First-principles data

DFT-PBE predicts that CsCl-type RbBr (space group Pm-3m) (+0.75% uniaxial strain along [110]) has a volume of 37.0 Å^3/atom. When unstrained RbBr (Fm-3m) is measured, the volume is 40.65 Å³/atom (diffraction).

PET-OMat-S (machine-learned potential) gives orthorhombic CsCuCl2 (space group Cmcm) a volume of 28.1 Å^3/atom.

DFT (LDA) gives tetragonal Si3CGe2 (space group I-4m2) a volume of 16.9 Å^3/atom.

DFT-r2SCAN predicts that ZrSi3O8 (space group P-4m2) has a mass density of 2.116 g/cm³, an average distance from each atom to its closest neighbor of 1.639 angstrom, a unit cell dimension a of 5.458 angstrom, a lattice constant c of 7.997 angstrom and a Zr-site bond length averaged over the 4 nearest neighbours of 1.933 angstrom.